DFT results

* Nb3Al2Mo4 (P-3m1), -3% uniaxial strain along [1-100]: HSE06 theoretical E_gap 0.0 eV
* Sn3GaAg2Ca2 (Cm, #8), at 0.5 GPa: AM05 density of states within about 0.2 eV of the Fermi energy 0.379 states/eV per atom
* ordered ScHf2.5Zr0.5N4 (I4/mmm, #139), at 2 GPa: r2SCAN (V − V_0)/V_0 -0.733 %
* Co3Pt3Cu (Cm), +6.75% shear strain between [001] and [010]: HSEsol (remark: doubtful: the run may have ended in a false, metastable or unconverged electronic or spin state) density of states within about 0.2 eV of the Fermi energy 0.270 states/eV per atom, degree of spin polarisation around E_F -11.03 %, largest single-site spin moment (m_max) 2.255 μ_B
* SbRuO3 (Pm-3m, #221): r2SCAN+SOC theoretical E_gap 0.0 eV
* AgGaTe2 (Amm2), -2.4% uniaxial strain along [010]: LDA density of states within about 0.4 eV of the Fermi energy 0.272 states/eV per atom
* LaGaO3 (Pm-3m): WC (remark: doubtful) hole effective mass (harmonic mean over directions) 0.920 mₑ
* VMo2Se4Te2 (P3m1, #156): rev-vdW-DF2 magnetization M 0.1 μB per atom
* Zn2NiIr2OsTa2 (C222, #21), at 5 GPa: r2SCAN density of states within about 0.4 eV of the Fermi energy 0.394 states/eV per atom
* bismuth tungstate (Bi2WO6) (C2/m, #12): vdW-DF-C09 theoretical lowest direct band-gap energy E_dir 2.230 eV
* BeCdSeTe (P-4m2): LDA mean atomic volume 24 Å^3/atom
* PbLa2CaO6 (R-3, #148): MACE-MPA-0 (machine-learned potential) lowest zone-center optical phonon frequency (negative if imaginary) 103.5 cm^-1
* NiCo2Fe5 (Cmm2, #35), -1% uniaxial strain along [100]: SOGGA density of states within about 0.2 eV of the Fermi energy 1.131 states/eV per atom, degree of spin polarisation around E_F -33.95 %, largest single-site spin moment (m_max) 2.413 μ_B
* wurtzite cadmium sulfide (P63mc, #186), -1% biaxial strain in the (10-10) plane: rSCAN hole effective mass (harmonic mean over directions) 0.400 mₑ; vs lab value: unstrained CdS (P63mc): hole mass 0.8 m_e (300 K)
* wurtzite mercury sulfide: AM05 mean atomic volume 26 Å^3/atom; vs lab value: HgS (F-43m): volume 25.05 Å³/atom (diffraction)
* MoSb2 (Pnnm, #58): PBEsol crystal density 8.178 g/cm³, mean distance to the closest neighbouring atom 2.692 Å, lattice constant a 6.302 Å, cell parameter along the b axis 6.877 Å, unit cell dimension c 3.181 Å, mean Mo-site bond distance (CN = 6) 2.710 Å